Computed values

According to HSE06@PBE, wurtzite magnesium telluride (+2% strain applied along the [1$\bar{1}$00] axis) has a calculated VBM–CBM gap of 3.21 eV. Experiment gives unstrained MgTe (β, wurtzite, P63mc) a band gap of 3.49 eV (direct).
At the hybrid DFT (HSE06) level, BaZn$_{2}$PAs in #99 shows a calculated VBM–CBM gap of 0.57 eV.
At the GW (G0W0@PBE) level, rutile magnesium difluoride (+1.6% equibiaxial strain in (001)) shows a calculated VBM–CBM gap of 10.99 eV. Measurements on unstrained MgF2 (P42/mnm) find a band gap of 12.2 eV.
At the revPBE level, TlBiSe$_{2}$ (thallium bismuth diselenide) in #166 (+2% biaxial strain in (0001), no Poisson relaxation) shows a calculated VBM–CBM gap of 0.46 eV.
According to GFN1-xTB (tight binding), SnSi11 in C222 (at 3 GPa) has a calculated VBM–CBM gap of 0.00 eV.
At the DFT (LDA) level, Co$_{2}$NiGe$_{6}$ in #164 (at 3 GPa) shows a calculated VBM–CBM gap of 0.00 eV.
According to RPBE, AsAlN$_{2}$ in #156 has a calculated VBM–CBM gap of 0.00 eV.
According to DFT (LDA), IrCo in R-3m (+1.2% uniaxial strain along [11-20]) has a calculated VBM–CBM gap of 0.00 eV.
At the PBE0@PBE level, GaAl3O6 in R-3 (-1.5% uniaxial strain along [0001]) shows a calculated VBM–CBM gap of 7.40 eV. Experimentally, GaAl3O6 (alloy, R-3c) has a band gap of 7.88 eV (film, XPS energy-loss onset).
At the HSE06@PBE level, a 2D sheet of HfO$_{2}$ (hafnium dioxide) shows a calculated VBM–CBM gap of 6.70 eV.
At the DFT (LDA) level, ordered Ca$_{0.5}$Ba$_{0.5}$O$_{2}$ in #14 shows a calculated VBM–CBM gap of 2.68 eV.
At the DFT (PBEsol) level, La$_{2}$Tl in #194 shows a calculated VBM–CBM gap of 0.00 eV.
According to WC, AsTaO$_{4}$ in #65 (initial space group Cmmm) has a calculated VBM–CBM gap of 0.99 eV.
According to DFT (PBE), ordered Sn$_{0.0625}$Ge$_{0.9375}$ in #156 has a calculated VBM–CBM gap of 0.00 eV.
At the PW91 level, Ba$_{3}$Ag$_{2}$ in #148 (uniaxial strain ∥ [11$\bar{2}$0]: +2%, transverse dimensions constant) shows a calculated VBM–CBM gap of 0.00 eV.
According to DFT (PBE), Zr$_{3}$NiSi$_{4}$ in #6 has a calculated VBM–CBM gap of 0.00 eV.